Computed values

1. Pt₃SeS₅, sheet: PBEsol (remark: doubtful) electron affinity 4.6 eV
2. bismuthinite (bismuth trisulfide), sheet, 2-layer: LDA electron affinity 4.7 eV
3. ScSbTe₃, sheet: PBEsol electron affinity 4.9 eV
4. γ-lithium metaaluminate(0 0 1) surface, 4.7-Å-thick slab: HSE06@PBE electron affinity 2.3 eV
5. InSc₂N₃, (001) film, roughly 10 Å in thickness, a {110} face of the cubic parent, outermost scandium substituted with yttrium: PBEsol electron affinity 2.3 eV
6. Ta2O5 (space group Cmmm), (010) surface, 6.5 Å film: WC electron affinity 3.7 eV [lab value: Ta2O5 (phase not stated): electron affinity 3.3 eV]
7. ordered Hg₀.₅Zn₀.₅Te(112̄0) surface (space group R3m), 4.4-Å-thick slab: PBEsol electron affinity 3.5 eV
8. ordered Hf₀.₅Ti₀.₅O₂(0 0 1) surface (space group P2/c), 10.1-Å-thick slab: PBEsol electron affinity 3.8 eV
9. Cu2O (space group Pn-3m), (111) surface, 4.9 Å film: LDA electron affinity 4.3 eV [lab value: Cu2O (cuprite, Pn-3m): electron affinity 3.2 eV]
10. wurtzite CdTe (space group P63mc), (10-10) surface, 4.0 Å film: PBE electron affinity 3.2 eV [lab value: CdTe (cubic, F-43m): electron affinity 4.4 eV]
11. In2PSb (space group P3m1), (11-20) surface, 6.6 Å film: PBEsol electron affinity 4.4 eV
12. Sn₂GeS₂Se₄, sheet: r2SCAN (remark: doubtful) electron affinity 5.4 eV
13. rutile (titanium(IV) oxide), (1 0 0) face, 4.6-Å-thick slab: PBEsol electron affinity 4.7 eV [lab value: TiO2 (rutile, P42/mnm): electron affinity 4 eV (single crystal, vacuum-reduced n-type, derived using Au work function 4.9 eV, Au Schottky barrier height)]
14. hexagonal diamond Si (space group P63/mmc), (11-20) surface, 9.6 Å film, hydrogen-capped: HSE06@PBE electron affinity 3.2 eV
15. GaInO₃(0001) surface (space group R3̄), 18.8-Å-thick slab: PW91 electron affinity 4.5 eV
16. MoWS₃Se (space group Cm), sheet, 1-layer: PBE+rVV10L (remark: doubtful) electron affinity 4.2 eV
17. AlGaNAs(112̄0) surface (space group P3m1), 5.3-Å-thick slab: PBEsol electron affinity 4.6 eV
18. In₈Te₄SeS₃, sheet: PBE+D3(BJ) (remark: doubtful) electron affinity 3.9 eV
19. SnSiO4 (space group C2), (100) surface, 9.9 Å film: PBE+D3 electron affinity 6.9 eV
20. AlAs, (10-10) film, about 14 Å thick: HSE06@PBE electron affinity 3.6 eV
21. beta-gallium monosulfide (space group P6₃/mmc), sheet, 2-layer: PBE+D4 electron affinity 4.0 eV
22. BiSbGa₂Te₆ (space group Pm), sheet, 1-layer: r2SCAN (remark: doubtful) electron affinity 4.5 eV
23. BeGeAs₂(112̄0) surface (space group R3m), 7.7-Å-thick slab: PBE electron affinity 4.7 eV
24. ordered GaTe₀.₅Se₀.₅ (space group R3m), sheet, 2-layer: LDA (remark: doubtful) electron affinity 4.6 eV